First-principles data

ZrNi2Si2 (P4/nmm) by r2SCAN → cell length a 3.824 Å, c-axis lattice parameter 9.232 Å, crystal density 6.513 g/cm3, ⟨dNN⟩ 2.374 Å, minimum atomic pair distance r_min 2.220 Å
monoclinic ordered Ge₁.₅Si₃.₅C (Cm) by r2SCAN → cell length a 12.09 Å, cell length b 3.617 Å, c-axis lattice parameter 10.33 Å
tetragonal ordered Fe₂CoSn₀.₅Si₀.₅ (P4̄m2) by r2SCAN → cell length a 4.063 Å, c-axis lattice parameter 5.858 Å
tetragonal MgAuZn₂ (I4/mmm), Cd dopant on a Zn site (CdZn), 1-in-16 replacement by r2SCAN → cell length a 4.062 Å, c-axis lattice parameter 7.704 Å, average of the 12 shortest interatomic distances from the doping site 2.875 Å, ΔV/V (per-atom volumes) 1.455 %
monoclinic ordered GaP₀.₇₅As₀.₂₅ (Pm) by r2SCAN → cell length a 6.747 Å, cell length b 3.894 Å, c-axis lattice parameter 12.90 Å
Pt2PdNi4 (R3m), Al substituting for Ni (next to 9 Ni and 3 Pd), 6.25% Al by r2SCAN → cell length a 2.669 Å, c-axis lattice parameter 44.31 Å, average of the 12 shortest interatomic distances from the doping site 2.616 Å, ΔV/V (per-atom volumes) 0.183 %
β-beryllium oxide, Se dopant on a Be site (SeBe), x_Se = 12.5% by HSE06 → cell length a 4.921 Å, c-axis lattice parameter 2.712 Å, average of the 4 shortest interatomic distances from the doping site 2.098 Å, ΔV/V (per-atom volumes) 15.55 %
trigonal MoSi₇C₈ (P3m1) by PBEsol → cell length a 3.085 Å, c-axis lattice parameter 20.64 Å
BaSi2 (P4332) by r2SCAN → cell length a 6.740 Å, crystal density 4.198 g/cm3, ⟨dNN⟩ 2.766 Å, minimum atomic pair distance r_min 2.451 Å [experiment: a = 6.715 Å (cubic SrSi2 type, metastable phase); BaSi2 (orthorhombic BaSi2 type, Pnma): density 3.54 g/cm³]
monoclinic ordered Hf₀.₅Ti₀.₅WSi₂ (Pm), Ta dopant on a Ti site (TaTi), 1-in-4 replacement by r2SCAN → cell length a 4.880 Å, cell length b 4.027 Å, c-axis lattice parameter 6.118 Å, average of the 7 shortest interatomic distances from the doping site 2.702 Å, ΔV/V (per-atom volumes) 0.071 %
cubic strontium metasilicate (SrSiO₃) (Pm3̄m), K dopant on a Sr site (KSr), 1-in-8 replacement by r2SCAN → cell length a 3.656 Å, average of the 12 shortest interatomic distances from the doping site 2.611 Å, ΔV/V (per-atom volumes) -0.139 %
orthorhombic ordered Cd₀.₇₅Hg₀.₂₅Se (Pmn2₁) by HSE06 → cell length a 8.706 Å, cell length b 7.537 Å, c-axis lattice parameter 7.104 Å, crystal density 6.083 g/cm3, ⟨dNN⟩ 2.661 Å, minimum atomic pair distance r_min 2.657 Å
cubic ZrCo₂Al (Fm3̄m), Ge dopant on an Al site (GeAl), 1-in-8 replacement by r2SCAN → cell length a 6.044 Å, average of the 8 shortest interatomic distances from the doping site 2.618 Å, ΔV/V (per-atom volumes) -0.022 %
Rb3BAs2 (C2/c) by HSE06 → cell length a 9.879 Å, cell length b 9.520 Å, c-axis lattice parameter 9.628 Å, crystal density 3.268 g/cm3, ⟨dNN⟩ 2.604 Å, angle between the a and c axes of the conventional cell 110.6 degrees [experiment: a = 9.772, b = 9.443, c = 9.649 Å (on the paper's own axes), density 3.334 g/cm³ (monoclinic, single crystal, X-ray density)]
triclinic Ta₂WSnS₈ (P1) by rVV10 → cell length a 3.405 Å, cell length b 5.989 Å, c-axis lattice parameter 12.62 Å
cubic Rb2TiF6 (Fm-3m), O substituting for F, 1 in 24 by PBEsol → cell length a 8.605 Å, d_avg (doped site to nearest atom) 1.898 Å, ΔV/V (per-atom volumes) 0.394 %
YMoB₄ (Pbam, no. 55), Zn on the B site (site 3 of 4), 1/32 substitution by r2SCAN → cell length a 6.092 Å, cell length b 11.74 Å, c-axis lattice parameter 3.620 Å, average of the 3 shortest interatomic distances from the doping site 2.018 Å, ΔV/V (per-atom volumes) 1.923 %
CaB12Sn (Fm-3m), N substituting for B, 1 in 48 by r2SCAN → cell length a 8.321 Å, average of the 5 shortest interatomic distances from the doping site 1.682 Å, ΔV/V (per-atom volumes) -0.440 %
Sr2IrO3 (Immm) by r2SCAN → cell length a 3.664 Å, cell length b 3.827 Å, c-axis lattice parameter 12.96 Å, crystal density 7.595 g/cm3, ⟨dNN⟩ 2.155 Å, minimum atomic pair distance r_min 1.914 Å
tetragonal Zr₂PdNiCu₂In₂ (P4̄m2) by PBEsol → cell length a 4.483 Å, c-axis lattice parameter 6.419 Å
Ga3BN2As2 (Cm) by r2SCAN → cell length a 12.78 Å, cell length b 3.449 Å, c-axis lattice parameter 5.962 Å
InSbO₃, sheet by PBEsol → cell length a 5.398 Å, vertical height h between the lowest and highest atoms 4.180 Å
cubic RuCoGaGe (F4̄3m), Hg dopant on a Ga site (HgGa), 1-in-8 replacement by r2SCAN → cell length a 5.913 Å, average of the 8 shortest interatomic distances from the doping site 2.658 Å, ΔV/V (per-atom volumes) 1.565 %
hexagonal barium nickelate (BaNiO₃) (P6₃mc), Ru dopant on a Ni site (RuNi), 1-in-6 replacement by PBEsol → cell length a 5.609 Å, c-axis lattice parameter 4.846 Å, average of the 6 shortest interatomic distances from the doping site 1.966 Å, ΔV/V (per-atom volumes) 1.695 %
cubic V₃Ga₂N (P4₁32), C dopant on a N site (C_N), x_C = 25% by r2SCAN → cell length a 6.569 Å, average of the 6 shortest interatomic distances from the doping site 2.069 Å, ΔV/V (per-atom volumes) 0.526 %
beta-Nb2C (P-31m) by r2SCAN → cell length a 5.432 Å, c-axis lattice parameter 4.948 Å, crystal density 7.795 g/cm3, ⟨dNN⟩ 2.188 Å, minimum atomic pair distance r_min 2.186 Å [experiment: a = 5.417, c = 4.972 Å (hexagonal); Nb2C (L'3 type, P63/mmc): density 7.791 g/cm³ (X-ray density)]
orthorhombic FrHO (Cmc2₁), S dopant on an O site (SO), x_S = 25% by HSE06 → cell length a 4.775 Å, cell length b 11.67 Å, c-axis lattice parameter 5.135 Å, d_avg (doped site to nearest atom) 2.198 Å, ΔV/V (per-atom volumes) 13.49 %
monoclinic ordered In₂S₀.₅SeTe₁.₅ (Cm), Ge dopant on an In site (GeIn) (next to 5 Te), 1-in-12 replacement by rVV10 → cell length a 7.236 Å, cell length b 4.104 Å, c-axis lattice parameter 19.87 Å, average of the 5 shortest interatomic distances from the doping site 2.946 Å, ΔV/V (per-atom volumes) -2.333 %
orthorhombic Pd₃Ag (Cmmm) by r2SCAN → cell length a 5.548 Å, cell length b 8.032 Å, c-axis lattice parameter 2.770 Å
tetragonal AuAg₂Sn (P4/mmm), Cd dopant on a Sn site (CdSn), 1-in-8 replacement by r2SCAN → cell length a 4.144 Å, c-axis lattice parameter 4.368 Å, average of the 12 shortest interatomic distances from the doping site 2.963 Å, ΔV/V (per-atom volumes) -0.741 %
cubic lanthanum oxide (Ia3̄), Pb dopant on a La site (PbLa) (site 1 of 2), 1-in-16 replacement by PBEsol → cell length a 11.27 Å, average of the 6 shortest interatomic distances from the doping site 2.421 Å, ΔV/V (per-atom volumes) -0.280 %
tetragonal Mn₈Co (I4/mmm) by PBEsol (remark: not the ground state; doubtful) → cell length a 7.328 Å, c-axis lattice parameter 3.449 Å, crystal density 8.938 g/cm3, ⟨dNN⟩ 2.422 Å, average nearest-neighbor distance around Mn (CN = 12) 2.443 Å